Calculated properties

Task: estimate the DFT (PBEsol) result for KH2PO3Te (#8).
Answer: V/N 16.3 A^3/atom

Task: estimate the SevenNet-l3i5 (machine-learned potential) result for NbMoCN (#25).
Answer: V/N 10.8 A^3/atom

Task: estimate the PET-MAD-S 1.6 (machine-learned potential) result for elpasolite (K2NaAlF6) (-2.25% biaxial strain in the (111) plane).
Answer: V/N 12.8 A^3/atom
When unstrained K2NaAlF6 (Fm-3m) is measured, the volume is 13.36 Å³/atom (diffraction).

Task: estimate the DFT (PBEsol) result for MgZn2O3 (#119) (-1.2% biaxial strain in the (001) plane).
Answer: V/N 11.7 A^3/atom

Q: What does DFT (PBEsol) give for Pb3GeSi2N8 (#6)?
A: The V/N is 14.1 A^3/atom.

Q: What does PBE+D3(BJ) give for 1T-HfS2 (+1.5% biaxial strain in the (0001) plane)?
A: The V/N is 22.1 A^3/atom.

Q: What does PET-OMat-S (machine-learned potential) give for Co2NiSi3 (#164)?
A: The V/N is 10.9 A^3/atom.

Task: estimate the PBE+D3(BJ) result for WMoS3Se (#8) (+0.75% biaxial strain in the (100) plane).
Answer: V/N 18.1 A^3/atom

Q: What does DFT (PBE) give for BeHg2Cd2Te5 (#160)?
A: The V/N is 33.9 A^3/atom.

Task: estimate the SevenNet-0 (machine-learned potential) result for Tl2CO3 (C2/m) (+1.5% biaxial strain in the (010) plane) (remark: doubtful: it relaxed to a cell whose proportions differ from the given one's by over 8%).
Answer: V/N 19.0 A^3/atom

Task: estimate the DFT (PBE) result for BaSr2Ti2SnO9 (P3m1) (+3% biaxial strain in the (11-20) plane).
Answer: V/N 13.6 A^3/atom

Task: estimate the optB88-vdW result for NaLiClBr (#160) (at 1 GPa).
Answer: V/N 20.8 A^3/atom

Task: estimate the MACE-MPA-0+D3(BJ) (machine-learned potential) result for CaMg2PBi (#156) (+2.4% biaxial strain in the (11-20) plane).
Answer: V/N 25.3 A^3/atom

Task: estimate the PET-OMAD-S+D3(BJ) (machine-learned potential) result for In3GaTe2Se2 (P3m1) (+1% biaxial strain in the (0001) plane).
Answer: V/N 29.3 A^3/atom

Task: estimate the DFT (LDA) result for Nb.
Answer: V/N 17.1 A^3/atom
When it is measured, the volume is 17.98 Å³/atom (diffraction).

Task: estimate the PET-OMat-S (machine-learned potential) result for PdCrO2 (#12) (-1.5% biaxial strain in the (001) plane).
Answer: V/N 11.6 A^3/atom

Task: estimate the DFT (LDA) result for zinc-blende AlP (F-43m) (+0.5% biaxial strain in the (110) plane).
Answer: V/N 20.2 A^3/atom

Q: What does SevenNet-0+D3(BJ) (machine-learned potential) give for BaSnTi2O6 (P4mm) (remark: doubtful: it relaxed to a cell whose proportions differ from the given one's by over 8%)?
A: The V/N is 13.0 A^3/atom.

Task: estimate the DFT (r2SCAN) result for umangite (Cu3Se2) (+2% biaxial strain in the (001) plane).
Answer: V/N 17.6 A^3/atom
As measured, unstrained Cu3Se2 (P-421m) has a volume of 17.54 Å³/atom (diffraction).

Q: What does DFT (PBE) give for Mg2GeSiN4 (#7)?
A: The V/N is 11.4 A^3/atom.

Q: What does DFT (PBEsol) give for Ba2ZrSnO6 (#123) (P4/mmm order with 67% unlike pairs)?
A: The V/N is 14.4 A^3/atom.

Task: estimate the DFT (PBEsol) result for ZrSi3O8 (#21).
Answer: V/N 10.0 A^3/atom

Q: What does DFT (PBEsol) give for MgCdZnSe3 (#156)?
A: The V/N is 25.6 A^3/atom.

Task: estimate the DFT (PBEsol) result for FeSb2 (#140) (-1% uniaxial strain along [001]).
Answer: V/N 18.5 A^3/atom
Experimentally, unstrained FeSb2 (Pnnm) has a volume of 20.32 Å³/atom (diffraction).

Task: estimate the DFT (LDA) result for Na2CdSe2 (Ibam).
Answer: V/N 24.3 A^3/atom

Q: What does DFT (r2SCAN) give for Mg2ZnHgSTe3 (Pmm2) (-1% biaxial strain in the (001) plane)?
A: The V/N is 29.6 A^3/atom.

Task: estimate the PET-MAD-S 1.6 (machine-learned potential) result for KAgH2O2 (#38) (at 6 GPa) (remark: doubtful: it relaxed to a cell whose proportions differ from the given one's by over 8%).
Answer: V/N 11.1 A^3/atom

Task: estimate the PBE+U result for HfSnSi2O8 (#71).
Answer: V/N 10.5 A^3/atom

Q: What does PET-MAD-S 1.6 (machine-learned potential) give for Al5InGa2Sb2As6 (#6)?
A: The V/N is 25.1 A^3/atom.

Task: estimate the DFT (PBE) result for pyrite-type FeTe2 (#205).
Answer: V/N 21.3 A^3/atom
In the lab, FeTe2 (Pnnm) shows a volume of 21.44 Å³/atom (diffraction).

Task: estimate the DFT (PBEsol) result for NiS (#225).
Answer: V/N 12.6 A^3/atom
In the lab, NiS (R3m) shows a volume of 14.02 Å³/atom (diffraction).

Task: estimate the MACE-MPA-0 (machine-learned potential) result for ZnSO4 (#216).
Answer: V/N 20.6 A^3/atom
When ZnSO4 (Pnma) is measured, the volume is 11.48 Å³/atom (diffraction).